ordered Mo<sub>0.5</sub>W<sub>0.5</sub>Ga<sub>2</sub>SbO<sub>8</sub> (space group Immm, no. 71)
functional: MACE-MPA-0 (machine-learned potential)
bulk elastic modulus: 185 GPa

In<sub>6</sub>BiSb<sub>2</sub>Se<sub>3</sub> (space group C2/m, no. 12)
functional: r2SCAN meta-GGA
bulk elastic modulus: 56 GPa

Ag<sub>4</sub>Zn<sub>3</sub> (space group P6/mmm, no. 191)
functional: HSE06 hybrid DFT
bulk elastic modulus: 83 GPa

Ta3Se4 (space group P63/m)
functional: PET-OMat-S (machine-learned potential)
bulk elastic modulus: 75 GPa

V<sub>15</sub>Co (space group Cmmm, no. 65)
functional: DFT (PBEsol)
bulk elastic modulus: 203 GPa
experiment: V0.9375Co0.0625 (alloy, Im-3m): bulk modulus 173 GPa (ultrasonic pulse-echo)

ordered Pt<sub>3</sub>Al<sub>0.5</sub>In<sub>0.5</sub> (space group Fm-3m, no. 225)
functional: r2SCAN meta-GGA
bulk elastic modulus: 233 GPa

SrY<sub>2</sub>O<sub>4</sub> (space group Cmcm, no. 63)
functional: r2SCAN meta-GGA
bulk elastic modulus: 129 GPa

Ag<sub>5</sub>Cu<sub>3</sub> (space group C2/m, no. 12)
functional: SevenNet-l3i5 (machine-learned potential)
bulk elastic modulus: 104 GPa

KNa<sub>2</sub>Au<sub>3</sub>P<sub>2</sub> (space group R-3m, no. 166)
functional: DFT (PBEsol)
bulk elastic modulus: 36 GPa

Rb2CdFCl3 (space group Immm)
functional: DFT (PBEsol)
bulk elastic modulus: 26 GPa

Ti<sub>2</sub>NbNi<sub>3</sub>Cu<sub>3</sub>Al<sub>3</sub> (space group Imm2, no. 44)
functional: r2SCAN meta-GGA
bulk elastic modulus: 171 GPa

V2Cr3MoMn6 (space group I4mm)
functional: SevenNet-l3i5 (machine-learned potential)
bulk elastic modulus: 284 GPa

MgPt<sub>5</sub>Ag<sub>2</sub> (space group I4/mmm, no. 139)
functional: EAM (force field)
bulk elastic modulus: 206 GPa

GdNi<sub>2</sub>Pd<sub>2</sub>In (space group Imm2, no. 44)
functional: SevenNet-0 (machine-learned potential)
bulk elastic modulus: 122 GPa

ordered Ta<sub>2</sub>Ge<sub>0.5</sub>Si<sub>0.5</sub> (space group P4/mcc, no. 124)
functional: DFT (PBEsol)
bulk elastic modulus: 221 GPa

Ta<sub>5</sub>VN<sub>10</sub> (space group Amm2, no. 38)
functional: MACE-MPA-0 (machine-learned potential)
bulk elastic modulus: 226 GPa